Calculated properties

Q: What does r2SCAN give for As2NbTi (P21/m, #11)?
A: The energy of formation is -0.9 eV/atom.

Q: What does r2SCAN give for the (116) surface of CrRu4Ga3 (I4/mmm)?
A: The work function is 4.6 eV.

Q: What does PBEsol give for TiNb4Te8 (P63/mmc)?
A: The density is 7.50 g/cm³ and the states at Fermi level is 0.39 per eV per atom.

Task: estimate the r2SCAN+rVV10 result for TiWO5 (P4/nmm).
Answer: volume 13 Å³/atom

Task: estimate the r2SCAN result for AsGaMgPo (R3m, #160).
Answer: density 5.41 g/cm³, energy above competing phases 171 meV/atom and cohesive energy 2.84 eV/atom

Task: estimate the r2SCAN result for Ga2TiO2 (Cm).
Answer: density 4.83 g/cm³, energy above competing phases 107 meV/atom, cohesive energy 5.10 eV/atom and states at Fermi level 0.26 per eV per atom

Q: What does HSE06 give for AgS2Sb (Fd-3m, #227)?
A: The calculated least direct gap is 1.77 eV.
Experimentally, AgS2Sb (miargyrite, monoclinic, Cc) has a band gap of 1.72 eV (powder, diffuse reflectance spectroscopy).

Q: What does r2SCAN give for Cr4Si5Zr2 (Ibam, #72)?
A: The energy of formation is -0.5 eV/atom.

Task: estimate the a test of r2SCAN+U's magnetic order (no splitting calculated) result for La2Mo2O7 (I41/a, #88) (remark: not an altermagnet).
Answer: mean altermagnetic splitting in HSE06 0.000 eV

Task: estimate the r2SCAN result for Al4Mo3Ti9 (P4/mmm, #123).
Answer: net moment 0.0 μB/atom

Task: estimate the r2SCAN result for MoNi4P (P4/nmm, #129) (remark: the magnetic order is undecided).
Answer: net moment 0.2 μB/atom

Task: estimate the r2SCAN+rVV10 result for CuH6RaRh (P63/m, #176).
Answer: net moment 0.0 μB/atom

Q: What does HSE06 give for AgAsMn3Te2 (P4/nmm, #129)?
A: The calculated band gap is 1.4 eV.

Task: estimate the r2SCAN result for Cu2O4Ru (P41, #76).
Answer: energy of formation -0.9 eV/atom

Q: What does a learned potential, at 300 K with vibrations, on a structure that the potential relaxed and DFT didn't give for MgN2W (R3m, #160)?
A: The volume at 300 K with vibrations by a learned potential is 9.80 Å³ per atom.

Q: What does r2SCAN+rVV10 give for CsO2Sc (I-42d, #122)?
A: The volume is 20 Å³/atom.

Task: estimate the r2SCAN result for In5Mg3Ru2 (Cmme, #67).
Answer: net moment 0.0 μB/atom

Q: What does r2SCAN give for BeMn2Pd2 (Immm, #71)?
A: The volume is 14 Å³/atom.

Q: What does r2SCAN give for Co2InNi3 (P4mm, #99)?
A: The energy of formation is 0.0 eV/atom.

Task: estimate the r2SCAN+U result for BaFe2O6Ti (Cm, #8).
Answer: calculated least direct gap 1.43 eV

Q: What does r2SCAN+rVV10 give for MnTe2Ti (Pbcn, #60)?
A: The net moment is 0.0 μB/atom.

Q: What does r2SCAN give for Co6InN3 (Pmm2, #25)?
A: The calculated band gap is 0.0 eV.

Q: What does r2SCAN+rVV10 give for AsLiMoS (P63mc, #186)?
A: The shear modulus is 57 GPa and the Young's modulus is 140 GPa.

Task: estimate the r2SCAN+rVV10 result for Ga3Se4 (P-43m).
Answer: volume 25 Å³/atom